Computed values

1. CuNiCo (P3m1, trigonal): EAM (force field) volume 11.3 Å³ per atom
2. PbSnSTe (Amm2): DFT-LDA volume 27.7 Å³ per atom
3. h-BN (P63/mmc, hexagonal), under biaxial strain of -1.5% in the (0001) plane: DFT-LDA volume 8.5 Å³ per atom [lab value: unstrained BN (P63/mmc): volume 9.04 Å³/atom (diffraction)]
4. CaCu2S2 (I4/mmm): PET-OMat-S (machine-learned potential) volume 16.9 Å³ per atom
5. ZnS (P63/mmc, hexagonal): r²SCAN volume 16.4 Å³ per atom [lab value: ZnS (P63mc): volume 19.81 Å³/atom (diffraction)]
6. NiAs-type VS (P63/mmc): GGA-PBEsol volume 12.8 Å³ per atom [lab value: volume 14.21 Å³/atom (diffraction)]
7. AuCu3-type In3Y: PET-OMat-S (machine-learned potential) volume 25.3 Å³ per atom [lab value: volume 24.33 Å³/atom (diffraction)]
8. GeBi2Sb2I2 (R-3m, rhombohedral), under biaxial strain of -1.6% in the (0001) plane: rev-vdW-DF2 volume 32.9 Å³ per atom
9. Li2Mn3GaO8 (R-3m), at 12 GPa: GGA-PBEsol volume 8.9 Å³ per atom
10. NiCuK2F6 (P4mm, tetragonal): PBE+U volume 13.6 Å³ per atom
11. Al3InS6 (Cm, monoclinic): GGA-PBEsol volume 19.9 Å³ per atom
12. TaNbP2 (C2), +1% biaxial strain in the (010) plane: DFT-LDA volume 15.4 Å³ per atom
13. V2O4Se (C2/m, monoclinic), under 6 GPa pressure: GGA-PBEsol volume 16.8 Å³ per atom
14. Au3K3Sb2 (R-3m, rhombohedral): GGA-PBE volume 31.4 Å³ per atom [lab value: volume 29.83 Å³/atom (diffraction)]
15. In5PAs2Sb2 (Imm2, orthorhombic), under biaxial strain of +3% in the (001) plane: GGA-PBE volume 32.4 Å³ per atom
16. Ni4SiGe3 (Pm, monoclinic), uniaxial strain ∥ [010]: -1%: PET-OMAD-S (machine-learned potential) volume 12.8 Å³ per atom